DFT results

Calculations on Fe2Co2Sr5O11 (Immm) with r2SCAN+U yield a maximum magnetic moment on an individual atom of 3.73 μ_B and a FM stabilisation energy against the most favourable competing order of -180.3 meV per magnetic atom.
Calculations on RhCa (Pm-3m) with DFT (r2SCAN) yield a mass per unit volume of 6.09 g/cm³, a cohesive energy of the solid of 4.03 eV/atom and a N(EF) of 0.534 per eV per atom.
Calculations on Fe2MnLi2O5 (C2) with DFT (r2SCAN) yield a calculated energy gap of 1.35 eV.
Calculations on Zn2Pt5Ni3 (Cmmm) with DFT (r2SCAN) yield a mass per unit volume of 15.75 g/cm³, an E_hull (compound itself excluded from the hull) of 16 meV per atom, a cohesive energy of the solid of 4.85 eV/atom and a N(EF) of 0.68 per eV per atom.
Experiment gives TeO3 (R-3c) a volume of 11.35 Å³/atom (diffraction). Calculations on TeO3 (Fd-3m) with DFT (PBE) yield a mean atomic volume of 16.4 Å³ per atom.
Calculations on La4AsTe3 (P63/mmc) with DFT (r2SCAN) yield a mean atomic volume of 33.2 Å³ per atom.
Calculations on Al4Gd (I4/mmm) with DFT (r2SCAN) yield a maximum magnetic moment on an individual atom of 7.20 μ_B, a volume magnetization μ0M of 0.00 T, an absolute spin polarisation at the Fermi level of 0.0 % and a FM stabilisation energy against the most favourable competing order of -29 meV per magnetic atom.
With DFT (r2SCAN), we obtain for MoAcO3 (R-3c) a mass per unit volume of 8.98 g/cm³ and a cohesive energy of the solid of 6.32 eV/atom.